In₂Al₂NP₃ (C2, no. 5) / PET-OMAD-S (machine-learned potential) / volume: 19.7 A^3/atom
ZrIrAgAl (F4̄3m, no. 216) / HSE06 hybrid DFT / volume: 16.8 A^3/atom
BaZnH2O2At2 (Cm) / r2SCAN meta-GGA / volume: 24.1 A^3/atom
TlMgYCl₆ (P312, no. 149) / r2SCAN meta-GGA / ρ_calc: 3.219 g/cm³ / ⟨dNN⟩: 2.611 angstrom / lattice parameter a: 6.731 angstrom / unit cell dimension c: 6.972 angstrom / average Y-site bond length (6 nearest neighbors): 2.644 angstrom
IrRhAl₂ (Fm3̄m, no. 225) / DFT (PBEsol) / density of states within about 0.2 eV of the Fermi energy: 0.331 states/eV per atom / ⟨vF⟩: 4.439 10⁵ m/s / intraband plasma frequency ωp (isotropic average): 4.737 eV / product of resistivity and electron mean free path, averaged over directions: 16.89 10⁻¹⁶ Ω m²
LaLu₃Se₄F₄ (Imm2, no. 44) / rev-vdW-DF2 (remark: doubtful: it includes the strain energy of another functional's geometry) / formation energy per atom: -2.83 eV per atom
rhombohedral dibismuth tritelluride (R3̄m, no. 166), +1.5% axial strain in the [112̄0] direction / SevenNet-l3i5+D3(BJ) (machine-learned potential) / volume: 33.7 A^3/atom; vs experiment: unstrained Bi2Te3 (R-3m): volume 33.87 Å³/atom (diffraction)
Cs4Cd2SnSi (Amm2) / DFT-LDA (remark: doubtful: it includes the strain energy of another functional's geometry) / formation energy per atom: -0.12 eV per atom
TaNb₂Al₉ (Fmmm, no. 69) / PET-MAD-S 1.6 (machine-learned potential) / isotropic shear modulus μ (Hill approximation): 98.89 GPa / Young's modulus E in the Hill approximation: 234.4 GPa / VRH Poisson's ratio: 0.185 / polycrystalline longitudinal sound velocity: 6.906 km s⁻¹ / speed of sound (shear waves, polycrystal): 4.292 km s⁻¹ / elastic Debye temperature θD: 562.3 K
HfN (P63/mmc) / r2SCAN meta-GGA / elastic modulus C13: 129.6 GPa / elastic modulus C33: 597.8 GPa / elastic modulus C44: 132.2 GPa / VRH Poisson's ratio: 0.245 / polycrystalline longitudinal sound velocity: 6.113 km s⁻¹ / speed of sound (shear waves, polycrystal): 3.554 km s⁻¹; vs experiment: HfN (cubic, Fm-3m): Poisson's ratio 0.25
PtAu3Al8 (Pm-3m) / LAK / volume: 18.2 A^3/atom
tetragonal palladous oxide / PBEsol+DMFT / largest long-lived d-shell local moment in the paramagnetic state: 0.054 Bohr magnetons / largest unscreened (instantaneous) d-shell local moment: 0.859 Bohr magnetons / quasiparticle mass enhancement: 1.194
molybdenum diarsenide (MoAs₂) (C2/m, no. 12), sheared by +4.5% between the [001] and [010] axes / HSE06 hybrid DFT / calculated band gap Eg: 0.00 eV; vs experiment: unstrained MoAs2 (C2/m): band gap 0 eV (a metal, no gap)
MoGe (P213) / r2SCAN meta-GGA / formation energy per atom: -0.08 eV per atom
B82-Zr₂Al (P6₃/mmc, no. 194) / HSE06 hybrid DFT (remark: without LO-TO splitting) / highest phonon wavenumber at q = 0 (without LO–TO splitting): 306 cm^-1
GeSi₁₁ (Pmm2, no. 25) / r2SCAN meta-GGA (remark: without LO-TO splitting) / highest phonon wavenumber at q = 0 (without LO–TO splitting): 514 cm^-1
In₄PSb₃ (R3m, no. 160) / HSE12s / density of states within about 0.2 eV of the Fermi energy: 0.028 states/eV per atom
HfTiAu₂ (P4mm, no. 99), ε_biax = -2.25% in the (001) plane / r2SCAN meta-GGA / volume: 17.8 A^3/atom
CsNaZn2P2 (P-3m1) / DFT (PBEsol) / bulk modulus: 42 GPa
LaTi₂AlC (P4/mmm, no. 123) / HSE06 hybrid DFT / minimum optical phonon frequency ω_min at the Γ point (imaginary modes negative): -192.5 cm^-1
GaAl₃N₃P (Amm2, no. 38), at 5 GPa / HSE06 hybrid DFT / calculated Eg^dir: 0.372 eV
gallium chloride (GaCl₃) (P1̄, no. 2), at 1.5 GPa / DD-r2SCANH+SOC / calculated band gap Eg: 6.97 eV
YSn₃Sb₄ (Pm3̄m, no. 221) / r2SCAN meta-GGA / density of states within about 0.4 eV of the Fermi energy: 0.495 states/eV per atom
AlB₂N₃ (I4̄m2, no. 119), ε_biax = +1% in the (001) plane / DFT (PBEsol) / calculated Eg^dir: 3.355 eV